DFT results

strontium tin fluoride SrSnF₆ (#148) by HSE => computed band gap 7.6 eV
BaAgInTe3 (P21/m) by r²SCAN+rVV10 => computed band gap 0.7 eV
intermetallic Y₂PtZn (#38) by r²SCAN => computed band gap 0.0 eV
TbOAt (P4/nmm) by HSE (remark: 4f levels left out) => computed band gap 3.7 eV
strontium tin selenide SrSn₅Se₆ (#12) by HSE => computed band gap 0.4 eV
NH₄NiPO₄·6H₂O (#31) by HSE => computed band gap 6.2 eV
molybdenum manganese gallium carbide MoMnGaC (#186) by r²SCAN => computed band gap 0.0 eV
calcium zirconium nitride CaZr₅N₆ (#12) by HSE => computed band gap 0.0 eV
VNbCTe₂ (#156) by HSE => computed band gap 0.0 eV
strontium nitride Sr₃N₂ (#12) by HSE => computed band gap 1.6 eV
yttrium plutonium iodide YPuI₆ (#5) by HSE => computed band gap 2.7 eV
Mg3Ni7As4 (C2/m) by r²SCAN => computed band gap 0.0 eV
bismuth scandium chromium oxide BiScCr₂O₆ (#146) by HSE => computed band gap 3.7 eV
La₃PTe₂ (#15) by r²SCAN+rVV10 => computed band gap 0.0 eV
barium chromium hydride Ba₃Cr₂H₁₂ (#164) by HSE => computed band gap 4.4 eV
YCuTe2 (P2/m) by HSE => computed band gap 0.7 eV [experiment: YCuTe2 (low-temperature trigonal, P-3m1): band gap = 0.6 eV (ceramic)]
zirconium tantalum silicide ZrTa₂Si (#63) by r²SCAN => computed band gap 0.0 eV
potassium beryllium hydride KBeH₃ (#14) by HSE => computed band gap 5.3 eV
C7H9AuN4S2 (P-1) by HSE => computed band gap 3.5 eV
C₇H₆FNO (#14) by HSE => computed band gap 4.7 eV
platinum germanide Pt₂Ge (#62) by r²SCAN => computed band gap 0.0 eV
lithium uranium zirconium nitride Li₆U₂ZrN₆ (#162) by HSE => computed band gap 0.0 eV
C9H19O4PSi (P21) by HSE => computed band gap 6.1 eV
strontium americium vanadium oxide SrAm₃V₄O₁₆ (#115) by HSE => computed band gap 0.0 eV
TiBaSiO₅ (#15) by HSE => computed band gap 4.1 eV
strontium lanthanum copper silicide SrLaCu₂Si₂ (#164) by r²SCAN => computed band gap 0.0 eV
gadolinium cobalt silicide GdCo₉Si₂ (#141) by r²SCAN => computed band gap 0.0 eV
CaSr₂TeO₆ (#14) by HSE => computed band gap 5.4 eV [experiment: band gap = 3.75 eV (monoclinic double perovskite, ceramic, UV-vis diffuse reflectance)]
Sr16Ti8O31 (P-1) by HSE => computed band gap 0.0 eV
LaSO₄Cl (#14) by HSE => computed band gap 6.5 eV
K2Tl3InCl6 (C2/m) by HSE => computed band gap 3.1 eV
niobium vanadium oxide NbV₃O₁₀ (#115) by HSE => computed band gap 2.6 eV